Calculated properties

According to PBE0+D3(BJ)-ATM, zircon-type LuPO4 in I41/amd has a computed lowest direct band-gap energy E_dir of 8.459 eV. Experimentally, LuPO4 (I41/amd) has a band gap of 8.27 eV (approximate value).

According to SevenNet-l3i5 (machine-learned potential), calcium zinc oxide (CaZnO₂) in P3m1 has a V/N of 15.1 Å^3/atom.

At the LAK level, Sn3Si5 in P-43m (at 2 GPa) shows a V/N of 25.4 Å^3/atom.

At the PBEsol level, magnesium mercury zinc telluride (MgHg₂ZnTe₄) in Pmm2 shows a bulk modulus K of 42 GPa.

According to GLLB-SC, a free-standing 2D crystal of Bi₃SbSe₂Te₄ (ε_biax = +1.5% in plane) has a computed lowest direct band-gap energy E_dir of 1.776 eV.

At the r2SCAN level, WC-type MoN ((0001) biaxial strain, ε = +1.6%) shows a V/N of 10.3 Å^3/atom. In experiments on unstrained MoN (P63mc), the volume is 10.01 Å³/atom (diffraction).

At the optB86b-vdW level, Sc3BN4 in Pm shows an electron effective mass m* of 0.89 m_e.

According to SevenNet-0+D3(BJ) (machine-learned potential), scandium indium oxide (ScIn₃O₆) in P3̄m1 (uniaxially strained by -1.6% along [112̄0]) has a V/N of 13.4 Å^3/atom.